DFT-LDA predicts that Li incorporated on the Pt sublattice (Li<sub>Pt</sub>) (next to 11 Pt and 1 Ti) in tetragonal Pt<sub>8</sub>Ti [I4/mmm, #139] (12.5% Li doping) has a density of states within about 0.4 eV of the Fermi energy of 0.725 states/eV per atom.
r²SCAN predicts that the (100) surface of PdAgO2 [C2/m] (5.7 Å film) has a surface energy of 1.08 J/m2.
r²SCAN predicts that a (10-10) film of Ti3Ni3GeSi2 (about 10 Å thick (on the ordered crystal's own axes)) has an E<sub>vac</sub> − E<sub>F</sub> of 3.62 eV.
r²SCAN predicts that a (10-10)-oriented surface of hexagonal In<sub>3</sub>NiLa<sub>3</sub>Ge<sub>2</sub> [P-62m, #189] (12.9 Å thick film) has an avg. NN distance r<sub>NN</sub> of 2.889 angstrom, a z<sub>max</sub> − z<sub>min</sub> of the slab's atomic positions of 11.55 angstrom and a minimum interatomic distance of 2.779 angstrom.
MACE-MPA-0 (machine-learned potential) predicts that hexagonal CoFe<sub>5</sub>Mn<sub>2</sub> [P-6m2, #187] has a cell volume per atom of 10.6 Å3/atom.
mBEEF gives a neutral Co-on-Cu antisite (next to 8 Al, 5 Cu and 1 Ru) in Ru2CoCu2Al5 [P4mm] (40-atom cell) a density of states within about 0.4 eV of the Fermi energy of 0.403 states/eV per atom and a spin polarisation in the vicinity of the Fermi level of -6.65 %.
r²SCAN predicts that Hf substituting for Sc (14-fold site) in Sc2Pd [Fd-3m] (1 in 16) (remark: doubtful) has an avg. dopant–NN distance (2 neighbors) of 2.775 angstrom.
DFT-LDA predicts that a 2D slab of ordered ZrS0.5Se0.5Te [Pm] (4L) has a density of states within about 0.2 eV of the Fermi energy of 0.194 states/eV per atom.
DFT-LDA gives the (001) surface of CoAsTe [P213] (5.9 Å film) an E<sub>vac</sub> − E<sub>CBM</sub> of 4.63 eV.
PET-MAD-S 1.6 (machine-learned potential) gives tetragonal Pt<sub>2</sub>Ta [I4/mmm, #139] a G<sub>VRH</sub> of 55.82 GPa, a Young's modulus E in the Hill approximation of 154.8 GPa, an elastic tensor component C<sub>11</sub> of 261.5 GPa, an elastic tensor component C<sub>12</sub> of 251.1 GPa, an elastic tensor component C<sub>13</sub> of 157.2 GPa and an elastic tensor component C<sub>33</sub> of 399.9 GPa.
SevenNet-l3i5 (machine-learned potential) gives Cr2Ag2SbS6 [C2/m] a K<sub>0</sub> of 46 GPa.
r²SCAN+SOC predicts that the neutral Pt self-interstitial (Pt<sub>i</sub>) in orthorhombic Ga<sub>3</sub>Pt<sub>4</sub>Sr<sub>2</sub>As [C222, #21] (calculated in a cell of 30 atoms) has a density of states within about 0.4 eV of the Fermi energy of 0.373 states/eV per atom.
DD-RSH-CAM gives Mn substituting for Te (site 3 of 3) in alpha-As2Te3 [C2/m] (1 in 18) (remark: doubtful) a calculated maximum gap around the Fermi energy of 0.362 eV. Experimentally, undoped As2Te3 (C2/m) has a band gap of 1.0 eV (298 K).
r²SCAN predicts that a neutral vacant In site (Va<sub>In</sub>) in orthorhombic InScYN<sub>3</sub> [Imm2, #44] (pure-element reservoirs, 30-atom supercell) (remark: doubtful: it includes the strain energy of another functional's geometry) has a ΔE<sub>f</sub> of 5.28 eV.
HISS predicts that tetragonal VTi<sub>2</sub>CN<sub>2</sub> [I4/mmm, #139] has a density of states within about 0.2 eV of the Fermi energy of 0.306 states/eV per atom.
PBE0 gives tetragonal Ga<sub>4</sub>P<sub>3</sub>Sb [I-42m, #121] a calculated maximum gap around the Fermi energy of 2.278 eV and a calculated gap between the highest occupied and lowest unoccupied levels of 2.278 eV.
GGA-PBEsol predicts that a (100)-oriented surface of tetragonal NiPdCo<sub>2</sub> [I-4m2, #119] (3.6 Å thick film) has a surface energy of 2.35 J/m2.
DFT-LDA predicts that a neutral vacant Ag site (Va<sub>Ag</sub>) in triclinic SnAgF<sub>6</sub> [P-1, #2] (calculated in a cell of 32 atoms) has a density of states within about 0.4 eV of the Fermi energy of 0.468 states/eV per atom.
r²SCAN+rVV10 predicts that Zr incorporated on the Pb sublattice (Zr<sub>Pb</sub>) in clausthalite (lead selenide) (1 out of 16) (remark: doubtful: the moment doesn't fit the electron count, so bands are partly filled on this k-mesh) has a calculated maximum gap around the Fermi energy of 0.901 eV and a calculated gap between the highest occupied and lowest unoccupied levels of 0.000 eV. When undoped PbSe (Fm-3m) is measured, the band gap is 0.26 eV (295 K, optical absorption edge).
GGA-PBEsol gives a neutral vacant O site (Va<sub>O</sub>) (site 3 of 4) in monoclinic Zn<sub>6</sub>CdO<sub>7</sub> [C2, #5] (pure-element reservoirs, 28-atom supercell) a ΔE<sub>f</sub> of 3.82 eV.
GGA-PBEsol gives tetragonal NbTa<sub>2</sub> [I4/mmm, #139] an elastic tensor component C<sub>13</sub> of 158.1 GPa, an elastic tensor component C<sub>33</sub> of 287.7 GPa, an elastic tensor component C<sub>44</sub> of 59.39 GPa, a polycrystalline Poisson's ratio ν (Hill average) of 0.359, a speed of sound (longitudinal, polycrystalline) of 4.444 km/s and a polycrystalline shear wave velocity of 2.084 km/s.
OFR2 predicts that Ga incorporated on the B sublattice (Ga<sub>B</sub>) in cubic YB<sub>6</sub> (yttrium hexaboride) [Pm-3m, #221] (1 out of 24) has a density of states within about 0.4 eV of the Fermi energy of 0.129 states/eV per atom.
r²SCAN gives the (100) surface of HfNb5C4 [C2/m] (19.9 Å film) a density of states within about 0.2 eV of the Fermi energy of 0.479 states/eV per atom.
GGA-PBEsol predicts that the (110) surface of IrIn2 [Fm-3m] (6.7 Å film) has a surface energy of 1.13 J/m2.
r²SCAN gives rhombohedral TlRbI<sub>2</sub> [R-3m, #166] a G<sub>VRH</sub> of 5.82 GPa, a Young's modulus E in the Hill approximation of 15.28 GPa, an elastic tensor component C<sub>11</sub> of 21.00 GPa, an elastic tensor component C<sub>12</sub> of 7.63 GPa, an elastic tensor component C<sub>13</sub> of 11.73 GPa and an elastic tensor component C<sub>33</sub> of 17.51 GPa.
GGA-PBEsol gives cubic Cs<sub>2</sub>SnF<sub>6</sub> (cesium hexafluorostannate) [Fm-3m, #225] an elastic tensor component C<sub>44</sub> of 5.51 GPa and a polycrystalline Poisson's ratio ν (Hill average) of 0.324.
HSE predicts that Zn incorporated on the Ag sublattice (Zn<sub>Ag</sub>) in monoclinic Ag<sub>2</sub>Pd<sub>7</sub>Ba<sub>3</sub> [C2/m, #12] (1 out of 6) has a substitutional energy of -0.69 eV.
GGA-PBEsol gives V substituting for Nb in HfNb2Mo [P4/mmm] (1 in 16) a substitutional energy of 0.23 eV.
GGA-PBEsol gives a (110) film of Sn<sub>4</sub>Zn<sub>2</sub>Sr<sub>3</sub> (ca. 9 Å thick, in the ordered crystal's own setting, outermost Sn sites occupied by Si) a density of states within about 0.2 eV of the Fermi energy of 0.406 states/eV per atom.
r²SCAN predicts that Li incorporated on the Al sublattice (Li<sub>Al</sub>) in A15 triniobium aluminide (25% Li doping) has a density of states within about 0.4 eV of the Fermi energy of 1.196 states/eV per atom.
SCAN+rVV10 gives a (100)-oriented surface of orthorhombic Cu<sub>2</sub>RbI<sub>3</sub> [Pnma, #62] (13.9 Å thick film) an ionisation energy of 4.59 eV.
v2-sregTM gives trigonal Bi<sub>2</sub>SmLi<sub>3</sub> [P-3m1, #164] a density of states within about 0.2 eV of the Fermi energy of 1.256 states/eV per atom, a spin polarisation in the vicinity of the Fermi level of 83.07 % and a maximum local spin moment of 5.297 Bohr magnetons.